Calculated properties

When the (11-20) face of MgBi (P-6m2) (slab thickness = 5.5 Å) is calculated with GGA-PBEsol, the work function φ is 3.08 eV. When the (110) face of YPbPS (P4/mmm) (slab thickness = 11.5 Å) is calculated with GGA-PBE (remark: doubtful: it includes the strain energy of another functional's geometry), the surface energy γ is 0.41 J/m². When a neutral nitrogen interstitial in HfTiMo2Si4 (Pm) (32-atom simulation cell) is calculated with vdW-DF-cx, the density of states N(E) averaged over approximately EF ± 0.4 eV is 0.549 states/eV per atom. When a tungsten substitutional on tantalum in B1 TaC (1 out of 16) is calculated with WC, the density of states N(E) averaged over approximately EF ± 0.4 eV is 0.318 states/eV per atom. When the (100) face of La2NiS4 (I4/mmm) (slab thickness = 9.4 Å) is calculated with GGA-PBE (remark: doubtful), the spin polarization near the Fermi level is -53.19 %. When the (010) surface of demicheleite-(I) (BiSI) (Pnma) (4.2 Å film) is calculated with LAK (remark: doubtful: it includes the strain energy of another functional's geometry), the surface energy γ is 0.17 J/m². We ran r2SCAN meta-GGA on Li4Bi2NbSbO12 (Imm2) (remark: doubtful: it includes the strain energy of another functional's geometry) and found that its alloy formation enthalpy from the Amm2 parent compounds Li2BiNbO6 and Li2BiSbO6 is 1.130 meV per atom. When Au substituting for Cu in L11 NiCu (R-3m) (25% Au) is calculated with GGA-PBEsol, the density of states N(E) averaged over approximately EF ± 0.4 eV is 1.188 states/eV per atom and the highest spin moment of any atom is 0.283 μB. When RbK3Se2Br12 (P-4m2) is calculated with PBEsol+D3(BJ) (remark: doubtful: it includes the strain energy of another functional's geometry), the alloy formation enthalpy from the Fm-3m parent compounds K2SeBr6 and Rb2SeBr6 is 0.125 meV per atom. We ran GGA-PBEsol on a neutral niobium vacancy defect in layered LiNbO2 (32-atom simulation cell) (remark: doubtful: the moment doesn't fit the electron count, so bands are partly filled on this k-mesh) and found that its total spin moment ms of the cell is 1.125 μB and its highest spin moment of any atom is 0.227 μB. We ran HSE06@PBE on the (11-20) surface of InAlN2 (P3m1) (8.3 Å film) and found that its E_vac − E_VBM is 6.14 eV. When the (11-20) face of MgGeN2 (P3m1) (slab thickness = 9.6 Å) is calculated with revPBE+D3(BJ), the computed minimum direct energy gap is 0.899 eV. As measured, MgGeN2 (Pna21) has a band gap of 4.28 eV (film, optical transmittance). When a 2D sheet of ordered WSe1.5Te0.5 (C2/m) (1-layer) is calculated with rev-vdW-DF2 (remark: doubtful), the electron effective mass m* is 0.50 m0. We ran r2SCAN meta-GGA on Th3FePt2Pb3 (P-6) and found that its ρ_calc is 13.76 g/cc, its ⟨dNN⟩ is 2.916 Å, its lattice constant a is 7.619 Å, its lattice constant c is 4.234 Å, its average nearest-neighbor distance around Pt (CN = 9) is 3.034 Å and its average nearest-neighbor distance around Fe (CN = 9) is 2.987 Å. When ordered AlP0.5As0.5 (Cm) is calculated with PW91, the computed widest band gap in the vicinity of the Fermi level is 1.450 eV and the computed occupied-unoccupied gap is 1.450 eV. When a neutral Pt-on-Fe antisite in FeCoPtNi (P4/mmm) (32-atom cell, from the pure elements) is calculated with PET-OMat-S (machine-learned potential), the ΔEf is 0.35 eV. We ran PBE0@PBE on the (11-20) surface of GaAl3O6 (R-3) (9.7 Å film) and found that its computed E_gap is 5.69 eV. In experiments on GaAl3O6 (alloy, R-3c), the band gap is 7.88 eV (film, XPS energy-loss onset). When PtBiSb (R3) is calculated with r2SCAN+rVV10, the density of states N(E) averaged over approximately EF ± 0.4 eV is 0.239 states/eV per atom. We ran GGA-PBE on the (11-20) face of ordered Cd0.5Zn0.5Te (R3m) (slab thickness = 8.9 Å) and found that its E_vac − E_VBM is 5.18 eV. We ran PBE0@PBE on the (11-20) surface of BaHgO2 (R-3m) (6.3 Å film) and found that its EA is 1.46 eV. We ran GGA-PBE on a sheet of WMoSe2STe and found that its mixing energy relative to isostructural WMoS3Te and WMoSe3Te sheets is 7.141 meV per atom. We ran PET-OMat-S (machine-learned potential) on the (110) surface of WMn2Sn (Fm-3m) (4.3 Å film) and found that its surface energy γ is 1.46 J/m². When the (001) face of Ru2Rh (C2/c) (slab thickness = 10.6 Å) is calculated with GGA-PBEsol (remark: doubtful: it includes the strain energy of another functional's geometry), the surface energy γ is 2.86 J/m². When NaSr2LaTi4O12 (P-42m) is calculated with GGA-PBE, the computed E_gap is 1.85 eV. We ran DFT-LDA on Cd2PbHg3S3Se3 (P31m) (remark: doubtful) and found that its orientationally averaged effective hole mass (harmonic average) is 0.211 m0. We ran AM05 on L10 PdAu (remark: doubtful) and found that its density of states N(E) averaged over approximately EF ± 0.2 eV is 0.665 states/eV per atom. We ran PET-MAD-S 1.6 (machine-learned potential) on AgBr (F-43m) and found that its V/N is 30.5 Å3/atom. Measurements on AgBr (Fm-3m) find a volume of 24.04 Å³/atom (diffraction). When the (010) face of PdNiGeSi (Pmn21) (slab thickness = 5.5 Å) is calculated with DFT-LDA, the ⟨dNN⟩ is 2.323 Å, the geometric slab thickness excluding atomic radii is 4.535 Å and the shortest interatomic contact is 2.246 Å. We ran GGA-PBE on Ir substituting for Pt in Fe4PtNi3 (Cmmm) (1 in 4) and found that its density of states N(E) averaged over approximately EF ± 0.4 eV is 0.813 states/eV per atom, its spin polarization near the Fermi level is -35.73 %, its total spin moment ms of the cell is 52.02 μB and its highest spin moment of any atom is 2.737 μB. When the (001) face of WAl12 (Im-3) (slab thickness = 7.6 Å) is calculated with GGA-PBEsol (remark: doubtful), the density of states N(E) averaged over approximately EF ± 0.2 eV is 0.391 states/eV per atom. We ran PBE+D3(BJ) on a tantalum substitutional on tin (site 3 of 3) in TiSn3S7Se (P3m1) (1 out of 9) and found that its computed occupied-unoccupied gap is 0.000 eV. We ran GGA-PBEsol on rutile CrO2 (P42/mnm) and found that its lattice constant a is 4.397 Å and its lattice constant c is 2.890 Å. Measurements on it find a = 4.41, c = 2.91 Å (tetragonal).